Calculated properties

Task: estimate the HSE06 result for Li4CuBr5 [R3m, rhombohedral] (+2% [11-20] uniaxial strain).
Answer: theoretical E_gap 3.3 eV

Q: What does HSE12s give for gadolinium dicarbide [C2/c, monoclinic]?
A: The average volume per atom is 15 Å³/atom.

Q: What does LDA give for SbBi3 [Im-3m, cubic]?
A: The average volume per atom is 31 Å³/atom.

Q: What does r2SCAN give for MgSc4Al5 [P4/mmm, tetragonal] (biaxially strained by +3% in the (001) plane, cell otherwise fixed)?
A: The mean NN distance is 2.981 Å, the shortest Mg–X distance (X in the first shell) is 2.940 Å and the maximum first-shell bond length around magnesium is 3.286 Å.

Task: estimate the AM05 result for Au2Ag6Bi [Immm, orthorhombic] (P = 3 GPa) (remark: doubtful: the k-mesh, or the interpolation on it, may be too coarse).
Answer: density of electronic states g(E) within roughly 0.2 eV on either side of the Fermi level 0.251 states/eV per atom

Task: estimate the PBEsol result for Mo2Ir [Cmcm, orthorhombic].
Answer: ρ 14.30 g cm⁻³, mean NN distance 2.680 Å, unit-cell parameter a 2.779 Å, unit cell dimension b 14.50 Å, c-axis length 4.430 Å and average of the 12 shortest interatomic distances from the Mo site 2.769 Å

Task: estimate the r2SCAN result for Rb2NaBi [P6_3/mmc, hexagonal] (in the K2NaBi lattice).
Answer: arithmetic mean of the Voigt and Reuss shear moduli 9.49 GPa, aggregate Young's modulus Y (VRH) 24.37 GPa, elastic constant C11 33.38 GPa, elastic constant C12 11.88 GPa and elastic constant C13 10.26 GPa

Q: What does PBEsol+DMFT give for WIrCo2 [Cmcm, orthorhombic]?
A: The maximum dynamically screened moment of a d shell in the paramagnetic state is 0.249 Bohr magnetons, the largest unscreened (instantaneous) d-shell local moment is 1.466 Bohr magnetons and the quasiparticle mass enhancement is 1.425.

Task: estimate the HSE06+D3 result for Bi3SbSeTe5 [R3m, rhombohedral] (+1% isotropic strain within the (0001) plane).
Answer: average volume per atom 33 Å³/atom

Task: estimate the PBEsol result for Mg2Sc2Li [I4/mmm, tetragonal] (biaxially strained by +3% in the (100) plane, cell otherwise fixed).
Answer: density of electronic states g(E) within roughly 0.2 eV on either side of the Fermi level 1.093 states/eV per atom, total energy per atom referenced to zero strain 10.73 meV per atom and avg. in-plane stress (+ = tension) 2.559 GPa

Q: What does HSE06 give for orthorhombic AgCNS (+2% isotropic strain within the (001) plane)?
A: The theoretical E_gap is 3.5 eV.
In experiments on AgCNS (C2/c), the band gap is 3.4 eV (powder, nanostructure, diffuse reflectance).

Q: What does PET-OMat-S (machine-learned potential) give for TaCo [P4/mmm, tetragonal] (remark: not the ground state)?
A: The average volume per atom is 15 Å³/atom.

Task: estimate the PBE0 result for BaLa2MnS5 [I4/mcm, tetragonal] (FM).
Answer: net magnetization 0.6 μB per atom

Task: estimate the PBEsol result for Cu5Ag4 [I4/m, tetragonal].
Answer: density of electronic states g(E) within roughly 0.2 eV on either side of the Fermi level 0.319 states/eV per atom

Q: What does MACE-MPA-0 (machine-learned potential) give for Nb2Ti3Mo4 [P-3m1, trigonal]?
A: The average volume per atom is 16 Å³/atom.

Q: What does LDA+SOC give for Sc3Hf2NbIr6 [Cmmm, orthorhombic]?
A: The ΔHf is -0.9 eV atom⁻¹.

Task: estimate the r2SCAN result for B2 RuGa [Pm-3m] (-0.75% biaxial strain in the (001) plane).
Answer: average volume per atom 13 Å³/atom
When unstrained RuGa (Pm-3m) is measured, the volume is 13.64 Å³/atom (diffraction).

Task: estimate the HSE06 result for NbVO4 [Pmn21].
Answer: average volume per atom 12 Å³/atom

Q: What does TASK give for Co6PtGe4 [P3m1, trigonal] (-1.5% isotropic strain within the (0001) plane)?
A: The density of electronic states g(E) within roughly 0.4 eV on either side of the Fermi level is 0.765 states/eV per atom, the spin polarization around the Fermi energy is -54.64 % and the largest local spin magnetic moment μ_spin is 1.978 Bohr magnetons.

Q: What does PBEsol give for L21 Co2FeAl?
A: The net magnetization is 1.2 μB per atom.
Experimentally, it has a saturation moment per atom of 1.3 μB (Heusler).

Task: estimate the r2SCAN result for SrPb2SnTe3S [Pm, monoclinic] (-1% [100] uniaxial strain).
Answer: average volume per atom 34 Å³/atom

Task: estimate the r2SCAN result for Ag5Al3 [C2/m, monoclinic].
Answer: unit-cell parameter a 11.98 Å, unit cell dimension b 2.919 Å, c-axis length 9.489 Å, ρ 7.817 g cm⁻³, mean NN distance 2.757 Å and ∠(a, c) of the conventional cell 127.5 deg

Q: What does r2SCAN give for Li7Mg5Ni4Ag2 [Cm]?
A: The shortest Ni–X distance (X in the first shell) is 2.556 Å and the maximum first-shell bond length around nickel is 3.299 Å.

Q: What does r2SCAN give for AlInS2 [R-3m] (on the lattice of ScInS2)?
A: The K0 is 40 GPa.

Q: What does HSE03 give for Ni2CuIn5 [Imm2, orthorhombic]?
A: The average volume per atom is 20 Å³/atom.

Q: What does LDA give for YbGa2Al2 [I4/mmm, tetragonal]?
A: The density of electronic states g(E) within roughly 0.2 eV on either side of the Fermi level is 0.414 states/eV per atom.

Q: What does MS0 give for Tl2PdF3Br [Amm2] (+4.5% shear strain between [001] and [100]) (remark: doubtful)?
A: The hole effective mass (harmonic mean over directions) is 2.195 m_e.

Q: What does GAM give for ScGa2 [Cmcm] (remark: doubtful: it relaxed to a cell whose proportions differ from the given one's by over 8%)?
A: The average volume per atom is 18 Å³/atom.
Measurements on ScGa2 (Imma) find a volume of 18.06 Å³/atom (diffraction).

Task: estimate the r2SCAN result for Y3Pd2Cd [P4/mmm, tetragonal].
Answer: ρ 7.151 g cm⁻³, mean NN distance 3.060 Å, unit-cell parameter a 3.575 Å, c-axis length 10.76 Å and average of the 14 shortest interatomic distances from the Cd site 3.384 Å

Task: estimate the HSEsol result for Au4Mg3 [Immm].
Answer: density of electronic states g(E) within roughly 0.2 eV on either side of the Fermi level 0.255 states/eV per atom

Q: What does r2SCAN give for La2CuO4 [Cmce] (+3% uniaxial strain along [010], other dimensions held)?
A: The density of electronic states g(E) within roughly 0.4 eV on either side of the Fermi level is 0.135 states/eV per atom, the total energy per atom referenced to zero strain is 8.629 meV per atom and the uniaxial stress (tension positive) is 6.933 GPa.

Task: estimate the r2SCAN result for LuCo3CuC [P6/mmm, hexagonal] (in the LaCo3CuC lattice).
Answer: mean NN distance 2.204 Å and average Lu-site bond length (first coordination sphere) 3.043 Å